Simulation summary

HSE06+BSE gives rhombohedral BaB2GeO6 (space group R-3) (uniaxial strain ε = -1.5% along [0001]) a binding energy of the lowest Q = 0 exciton of 0.982 eV and a BSE refractive index at 589 nm of 1.859.

DFT-PBEsol predicts that BiTeF (space group P63mc) (-2% biaxial strain in the (0001) plane) has a calculated Eg (direct) of 1.458 eV.

PET-OMat-S (machine-learned potential) gives tetragonal NiCuZnAl intermetallic (space group P4mm) a lowest optical-branch frequency at the BZ center (negative for an imaginary mode) of 149.1 1/cm.

AM05 gives tetragonal Mn4Pd3Ni intermetallic (space group P4/mmm) a net magnetic moment μ of 2.21 Bohr magnetons per atom.

DFT-r2SCAN gives MgCdCu2 (space group I4/mmm) (on the lattice of MgAgCu2) a phonon resistivity ρph perpendicular to c at room temperature of 5.173 μΩ-cm, a phonon-limited resistivity along the c axis at room temperature of 5.420 μΩ-cm, a total EPC strength λ of 0.290 and an electronic mean free path at room temperature of 17.54 nm.

DFT-r2SCAN predicts that monoclinic MgGaInSe2Te2 (space group C2) has a mean bond length between the In site and its 4 nearest neighbours of 2.706 angstrom.

DFT-PBEsol gives rhombohedral Ca2AsI (space group R-3m) an elastic stiffness constant C33 of 51.84 GPa, an elastic stiffness constant C44 of 19.37 GPa, a ν (Hill average) of 0.242, an isotropic aggregate VP of 3.978 km/s, an aggregate shear-wave velocity VS of 2.321 km/s and a ΘD (elastic) of 247.2 K.

PET-MAD-S 1.6 (machine-learned potential) predicts that Ta5W3 (space group Cmmm) has a bulk elastic modulus of 171 GPa.

DFT-PBEsol predicts that rhombohedral Pb5Se4Te (space group R3m) has an average electron effective mass of 0.57 m_0.

DFT (LDA) predicts that orthorhombic Na2V2Br5Cl (space group Amm2) (remark: not the ground state) has a calculated band-gap energy of 0.16 eV.

DFT-HSE06 predicts that NiAu4Cu2 (space group I4/mmm) has an E_f of 0.05 eV per atom.

DFT (LDA) gives orthorhombic MoIr5 intermetallic (space group Cmmm) a density of states within about 0.2 eV of the Fermi energy of 0.730 states/eV per atom.

DFT-HSE06 predicts that Zr2N2S (space group P-3m1) (-0.8% uniaxial strain along [0001]) has a calculated band-gap energy of 1.48 eV. As measured, Zr2N2S (P63/mmc) has an optical gap of 2.9 eV (film, nanostructure, 99 nm, ellipsometry).

TASK predicts that trigonal CsKCd2As2 (cesium potassium cadmium arsenide) (space group P-3m1) has an average electron effective mass of 0.06 m_0.

mBEEF predicts that scheelite-type LuVO4 (space group I41/a) has a calculated Eg (direct) of 2.882 eV. As measured, LuVO4 (I41/amd) has a band gap of 3.79 eV (normal-incidence reflectance maximum).

MS-B86bl predicts that tetragonal ZrPt2 intermetallic (space group I4/mmm) has a cell volume per atom of 17.3 Å³ per atom.